Computed values

Task: estimate the DFT (r2SCAN) result for cubic LiAuSb [No. 216].
Answer: density 8.33 g/cm³, energy above competing phases 159 meV/atom and states at Fermi level 0.41 per eV per atom

Q: What does DFT (r2SCAN) give for orthorhombic Ti7Ta [No. 38]?
A: The volume is 17.4 Å³ per atom.

Task: estimate the DFT (r2SCAN) result for AgScV2Te4 [Pmna].
Answer: magnetic moment 0.00 μB per atom

Q: What does r2SCAN+U give for tetragonal PtTi3O8 [No. 113]?
A: The density is 5.56 g/cm³ and the energy above competing phases is 88 meV/atom.

Q: What does hybrid DFT (HSE06) give for AlAsO4 [I41md]?
A: The theoretical least direct gap is 3.04 eV, the theoretical band gap with spin-orbit coupling is 3.04 eV, the density is 5.16 g/cm³ and the energy above competing phases is 72 meV/atom.
Experimentally, AlAsO4 (trigonal, P3121) has a density of 3.359 g/cm³.

Task: estimate the Boltzmann equation in r2SCAN result for tetragonal BeCdSi2P4 [No. 82] (temperature: 300).
Answer: mean lattice thermal conductivity in r2SCAN at 300 K 20.4 W/(m K), lattice thermal conductivity in its worst direction at 300 K by the Boltzmann equation in r2SCAN 19.66 W/(m K), ratio of the best direction's lattice thermal conductivity to the worst's at 300 K by the Boltzmann equation in r2SCAN 1.05, mean width of the phonons, as a share of their frequency, at 300 K by the Boltzmann equation in r2SCAN 0.43 % and share of the lattice thermal conductivity that is tunnelling between modes at 300 K by the Boltzmann equation in r2SCAN 0.34 %

Q: What does r2SCAN, from the optical spectrum give for Ba7Bi8O24 [P-4m2]?
A: The plasma energy of the free electrons is 3.56 eV.

Q: What does DFT (r2SCAN) give for trigonal Ba5Nb4O15 [No. 164]?
A: The formation energy is -3.21 eV per atom.

Task: estimate the DFT (r2SCAN) result for MoSi2 [P6222].
Answer: formation energy -0.46 eV per atom
When MoSi2 (I4/mmm) is measured, the formation enthalpy is -137 kJ/mol (give or take 0.016, at 298 K, by combustion calorimetry).

Q: What does DFT (r2SCAN) give for hexagonal TbNi2Al3 [No. 191]?
A: The shear modulus is 84 GPa and the Young's modulus is 205 GPa.

Task: estimate the r2SCAN+U+rVV10 result for monoclinic vanadium pentoxide [No. 11] (no spin).
Answer: bulk modulus 54 GPa
Measurements on V2O5 (Pmmn) find a bulk modulus of 50 GPa.

Q: What does a learned potential, at 300 K with vibrations, on a structure that the potential relaxed and DFT didn't give for Mn3Co4As4 [P-43m]?
A: The volume at 300 K with vibrations by a learned potential is 15.29 Å³ per atom.

Task: estimate the DFT (r2SCAN) result for monoclinic Na2AgPS4 [No. 4].
Answer: bulk modulus 33 GPa

Q: What does r2SCAN+rVV10 give for the (111) surface of KTlGa2Te3 [P2/m]?
A: The surface energy is 0.38 J/m².

Task: estimate the DFT (r2SCAN) result for tetragonal Fe4Ni5 [No. 139].
Answer: largest atomic moment 3.04 μB, magnetisation 1.81 T, size of the spin polarisation at Fermi level 69 % and lead of parallel spins over the best other order 74 meV per magnetic atom

Task: estimate the DFT (r2SCAN) result for tetragonal PtAu2Al6 [No. 139].
Answer: formation energy -0.65 eV per atom

Task: estimate the DFT (r2SCAN) result for tetragonal ordered Ba0.5Sr0.5VO3 [No. 123].
Answer: shear modulus 109 GPa and Young's modulus 275 GPa

Q: What does DFT (r2SCAN) give for tetragonal Tc5Si3(101) surface [No. 140]?
A: The surface energy is 2.15 J/m².

Q: What does r2SCAN+rVV10 give for tetragonal BeGaBSe4 [No. 82]?
A: The shear modulus is 41 GPa and the Young's modulus is 102 GPa.

Q: What does Boltzmann equation in PET-OMat, on a structure that the potential relaxed and DFT didn't give for NiPd4O5 [P42/m] (temperature: 300)?
A: The mean width of the phonons, as a share of their frequency, at 300 K by the Boltzmann equation in a learned potential is 0.47 %, the share of the lattice thermal conductivity that is tunnelling between modes at 300 K by the Boltzmann equation in a learned potential is 0.72 %, the share of the heat-carrying phonons' scattering that is by four-phonon collisions at 300 K by the Boltzmann equation in a learned potential is 10.7 % and the free path beyond which half of the heat is carried at 300 K by the Boltzmann equation in a learned potential is 155.2 nm.

Task: estimate the r2SCAN+U result for orthorhombic cuprous ferrite [No. 33].
Answer: magnetic moment 0.00 μB per atom
Measurements on CuFeO2 (delafossite, rhombohedral, R-3m) find a saturation moment per atom of 1.25 μB (powder, in a saturating field, 8 K, pulsed-field magnetization).

Q: What does r2SCAN+rVV10 give for Rb2CdGeTe4 [Fddd]?
A: The formation energy is -0.71 eV per atom.

Task: estimate the Boltzmann equation in PET-MAD, on a structure that the potential relaxed and DFT didn't, with Hf's mass set to 27 result for HfAl4C4 [P-3m1] (temperature: 300, mass of: Hf, mass: 27.0) (remark: without scattering by electrons).
Answer: lattice thermal conductivity along b at 300 K by the Boltzmann equation in a learned potential, with one element's mass changed 41.01 W/(m K) and lattice thermal conductivity along c at 300 K by the Boltzmann equation in a learned potential, with one element's mass changed 27.70 W/(m K)

Task: estimate the DFT (r2SCAN) result for Cu3AlS4 [I-42m].
Answer: width of the clear window above the lowest plasmon 0.37 eV, width of the hyperbolic range of photon energy 0.00 eV, chroma C* 9, lightness L* 30, redness a* 9 and yellowness b* -1